Computed values

SiC in P42/mnm
functional: PET-OMAD-S+D3(BJ) (machine-learned potential)
V/N: 10.6 A^3/atom
experiment: SiC (R3m): volume 10.35 Å³/atom (diffraction)

LiAlC in F-43m
functional: PET-OMat-S (machine-learned potential)
V/N: 9.9 A^3/atom